According to PET-OMat-S (machine-learned potential), Ti3Ru5 in P4/mmm has a V/N of 14.6 A^3/atom. At the MACE-MPA-0 (machine-learned potential) level, hafnium tungsten carbide (HfW<sub>2</sub>C<sub>2</sub>) in R-3m shows a V/N of 12.4 A^3/atom. At the PET-OMAD-S+D3(BJ) (machine-learned potential) level, GaB<sub>3</sub>N<sub>4</sub> in Imm2 shows a V/N of 10.4 A^3/atom. According to PBEsol, MgCdCu<sub>3</sub>Ga intermetallic in P6<sub>3</sub>mc has a V/N of 14.4 A^3/atom. According to HSEsol, InGa<sub>2</sub> intermetallic in I4/mmm (uniaxial [100] strain of +3%) (remark: doubtful: differences from other cells or methods may come from unequal k-meshes, smearings or other settings) has a V/N of 20.2 A^3/atom. According to r2SCAN, MgIrAgIn in P-43m has a V/N of 17.1 A^3/atom. At the PET-OMAD-S (machine-learned potential) level, indium gallium aluminum nitride (In<sub>5</sub>GaAlN<sub>7</sub>) in R3m shows a V/N of 11.5 A^3/atom. At the PBEsol level, Pb<sub>3</sub>CdS<sub>2</sub>Se<sub>2</sub> in R3m shows a V/N of 25.4 A^3/atom. At the optPBE-vdW level, Ni<sub>2</sub>AgCuIn<sub>8</sub> intermetallic in P422 shows a V/N of 20.9 A^3/atom. According to PBEsol, Ni<sub>4</sub>Ag intermetallic in I4/m has a V/N of 11.6 A^3/atom. At the r2SCAN level, Cd<sub>7</sub>S<sub>5</sub>SeTe in R3m (at 4.5 GPa) shows a V/N of 20.7 A^3/atom. In experiments on C10H12N2 (P21/c) at ambient pressure, the volume is 9.28 Å³/atom (298 K, diffraction). According to r2SCAN+D3(BJ), C10H12N2 in P21/c (at 0.5 GPa) has a V/N of 8.1 A^3/atom. At the r2SCAN level, LaAsO4 in I41/amd (-3% biaxial strain in the (001) plane) shows a V/N of 14.4 A^3/atom. According to r2SCAN+rVV10, copper mercury telluride (Cu<sub>3</sub>HgTe<sub>4</sub>) in P-43m has a V/N of 23.8 A^3/atom. At the r2SCAN level, Hf<sub>3</sub>Zr<sub>3</sub>GeSi<sub>2</sub> in P-62m shows a V/N of 19.6 A^3/atom. According to BLYP, CsIF<sub>2</sub> in P6<sub>3</sub>/mmc has a V/N of 35.7 A^3/atom.